Crystal	Space group	Case	Theory	Remark	Result	observed
BN	F-43m, No. 216	pressurized to 4.5 GPa	GW (G₀W₀@PBE)	-	theoretical electronic band gap 6.05 eV	BN (zincblende, F-43m) at ambient pressure: band gap 6.4 eV (300 K, indirect)
MgZn3O4	I-42m	+3% biaxial strain in the (001) plane	SevenNet-l3i5 (machine-learned potential)	-	atomic volume 12.5 Å^3/atom	-
Co5Ir	C2/m, No. 12	uniaxial [100] strain of +1.5%	LDA (VWN)	-	net magnetization 1.24 Bohr magnetons per atom	-
CrO4Re	Immm, No. 71	-	DFT-PBE	-	heat of formation -1.72 eV per atom	-
Y3AlN4	Cmmm	-	DFT-PBEsol	-	G_H 103.8 GPa; Young's modulus E in the Hill approximation 259.4 GPa; ν_H 0.249; longitudinal wave velocity of the polycrystalline aggregate 7.463 km s⁻¹; transverse elastic wave velocity in the polycrystal 4.313 km s⁻¹	-
MgO4Pb3	I4mm, No. 107	-	rev-vdW-DF2	-	theoretical electronic band gap 2.14 eV	-
anhydrite (CaO4S)	-	biaxial ε_∥ = +1%, (100) plane	r2SCAN+rVV10	-	electron effective mass 0.51 m_0	-
AsGaInP	Cm, No. 8	-	DFT (LDA)	-	heat of formation -0.28 eV per atom	-
C2GePb	P-4m2, No. 115	uniaxial [110] strain of -2%	HSE06@PBE	-	theoretical electronic band gap 1.10 eV	-
infinite-layer CaCuO2	-	-	SevenNet-l3i5 (machine-learned potential)	-	atomic volume 12.0 Å^3/atom	-
HfS4Sn	Cm, No. 8	-	MACE-MPA-0 (machine-learned potential)	without LO-TO splitting	ω_max(Γ) 351 cm-1	-
HP3-S2Si	-	biaxial ε_∥ = +0.8%, (001) plane	WC	-	atomic volume 21.8 Å^3/atom	unstrained S2Si (I-42d): volume 21.34 Å³/atom (diffraction)
GeSiO4	F-43m	-	DFT-PBEsol	-	electron effective mass 0.47 m_0	-
Ba2O9SrZr3	Cmmm, No. 65	-	DFT-PBEsol	-	electron effective mass 0.48 m_0	-
BiOI	-	sheet, +2% uniaxial strain along a shortest lattice vector	DFT (LDA)	-	E_vac − E_CBM 4.99 eV	-
LaTaO4	P-4m2	-	PBE0	-	theoretical minimum vertical band gap 4.768 eV	-